Simulation summary

Compound	Symmetry	System	Method	Remark	Result	measured
MgTe₃Zn₂	P3m1, trigonal	+1.6% biaxial strain in the (11-20) plane	PET-OMat-S (machine-learned potential)	-	energy relative to the unstrained cell 3.582 meV/atom; mean in-plane stress, positive in tension 1.133 GPa	-
C₄NbTa₃	C2/m, monoclinic	+0.5% uniaxial strain along [001]	PBEsol	-	computed band gap 0.00 eV	-
InN₂Sc	P3m1, trigonal	on the lattice of InAlN2	GW (G₀W₀@PBE)	-	computed band gap 2.70 eV	-
C₁₀HfSi₈Ta	Cm, monoclinic	-	GFN1-xTB (tight binding)	-	bulk modulus 181 GPa	-
hexagonal close-packed Lu	-	at 4 GPa	PBE	-	density of states within about 0.2 eV of the Fermi level 1.561 states/eV per atom	-
O₄VW	Cmmm, orthorhombic	+2.4% uniaxial strain along [100]	r2SCAN	-	net moment 0.36 μB per atom	-
Al₂BN₆Y₃	P3m1, trigonal	-	PET-OMAD-S (machine-learned potential)	-	lowest optical phonon at the zone centre (negative if imaginary) -294.3 cm⁻¹	-
Al₂GaN₆Sc₃	Pmm2, orthorhombic	-	PBEsol	-	volume 10.0 Å³ per atom	-
Al₂C₃Eu₂Fe₁₅	R3̄m, rhombohedral	-	PBE+U	-	largest spin moment on one atom 6.680 μB	-
GeMnNi₂	Fm3̄m, cubic	on the lattice of MnNi2Sb	PBEsol	-	mean distance to the nearest neighbour 2.583 Å; mean distance from the Ge site to its 8 nearest neighbours 2.583 Å	-
S₃SeW₂	P3m1, trigonal	+2.4% biaxial strain in the (0001) plane	PBE+D3(BJ)	without LO-TO splitting	top optical phonon 418 cm⁻¹	-
Ni4As3Bi	Pmm2	-0.5% uniaxial strain along [100]	PBEsol	-	density of states within about 0.2 eV of the Fermi level 0.637 states/eV per atom	-
N₂VZr	P4/mmm, tetragonal	-	PBEsol	-	lowest optical phonon at the zone centre (negative if imaginary) 149.5 cm⁻¹	-
h-BN	P6₃/mmc, hexagonal	+2% uniaxial strain along [11-20]	GW (G₀W₀@PBE)	-	computed smallest direct gap 5.051 eV	BN (hexagonal (layered), P63/mmc): smallest direct gap 6.42 eV (film, 300 K, photocurrent excitation spectroscopy)
Be2InN2Cl	P-6m2	on the lattice of Be2YN2Cl	RPBE	doubtful	hole mass (harmonic mean over directions) 0.944 m_e	-
cuprite-type Ag₂O	-	-	PBE	-	shear modulus (Hill average) 1.50 GPa; Young's modulus (Hill average) 4.46 GPa; elastic constant C11 73.22 GPa; elastic constant C12 68.83 GPa; elastic constant C44 1.15 GPa	-
TaMo2C3	P-6m2	+1.6% uniaxial strain along [0001]	PBE	-	computed band gap 0.00 eV	-
As₃In₃Mg₂	P4mm, tetragonal	-	PET-OMat-S (machine-learned potential)	doubtful: it relaxed to a cell whose proportions differ from the given one's by over 8%	lowest optical phonon at the zone centre (negative if imaginary) 24.02 cm⁻¹	-
MoS₄Ti	P6̄m2, hexagonal	+1.5% biaxial strain in the (0001) plane	r2SCAN+rVV10	doubtful	density of states within about 0.2 eV of the Fermi level 0.175 states/eV per atom	-
O₂Ti	P4₂/nmc, tetragonal	-	PBE	without LO-TO splitting	top optical phonon 633 cm⁻¹	O2Ti (rutile, P42/mnm): highest zone-centre phonon 826 cm⁻¹ (single crystal, B2g mode)
wurtzite BeO	-	+1.6% uniaxial strain along [0001], other dimensions held	PBEsol+D3(BJ)	-	energy relative to the unstrained cell 2.813 meV/atom; uniaxial stress, positive in tension 7.848 GPa	-
CdMg₂O₆Zn₃	P3m1, trigonal	+2% biaxial strain in the (11-20) plane	PBE	-	strain normal to the (11-20) plane -1.484 %	-
HgZn3S2Te2	P3m1	-	Stillinger-Weber (force field)	-	shear modulus (Hill average) 28.71 GPa; Young's modulus (Hill average) 77.39 GPa; elastic constant C11 140.7 GPa; elastic constant C12 76.61 GPa; elastic constant C13 57.53 GPa; elastic constant C33 110.3 GPa	-
HfPtS4	P2/m	-	PBE+D3(BJ)	-	computed band gap 0.67 eV	-
AgAl	P3m1, trigonal	-	TPSS	-	density of states within about 0.2 eV of the Fermi level 0.283 states/eV per atom	-
Br₃Cl₃Cs₂Ge₂	Cm, monoclinic	+2.4% biaxial strain in the (001) plane	LDA	-	mean electron mass 0.12 electron masses	-
SnGe2Si3N8	Pm	-1.2% biaxial strain in the (010) plane	PBE	-	volume 11.9 Å³ per atom	-
NiAs-type CrTe	-	-1% biaxial strain in the (0001) plane	PBEsol	-	lattice constant a 3.989 Å; lattice constant c 5.965 Å; density 7.258 g/cm³; mean distance to the nearest neighbour 2.743 Å; shortest distance from Cr to its first shell of neighbours 2.743 Å; longest distance from Cr to its first shell of neighbours 2.982 Å	unstrained CrTe (hexagonal pyrrhotite structure, P63/mmc): a = 3.989, c = 6.224 Å
FePt₃	P4/mmm, tetragonal	+1.6% uniaxial strain along [001]	r2SCAN	-	computed band gap 0.00 eV	-
GaIn₃Se₂Te₂	P3m1, trigonal	-	r2SCAN+rVV10	-	energy of formation -0.49 eV per atom	-
Mo2RhNiAl4	R-3m	at 8 GPa	LDA	-	computed band gap 0.00 eV	-
BCd₃N₃	P4/mmm, tetragonal	+1% uniaxial strain along [100]	r2SCAN	-	volume 13.5 Å³ per atom	-